Simulation summary

With r2SCAN meta-GGA, we obtain for famatinite Cu3SbS4 (remark: without LO-TO splitting) an ω_max(Γ) of 317 cm^-1. As measured, Cu3SbS4 (I-42m) has a highest zone-centre phonon of 344 cm⁻¹ (film, Raman). With rVV10, we obtain for Hf3S3SeTe2 [P31m] (+2.25% shear strain between [11-20] and [0001]) a total energy per atom referenced to zero strain of 0.377 meV per atom and a shear stress component of 0.198 GPa.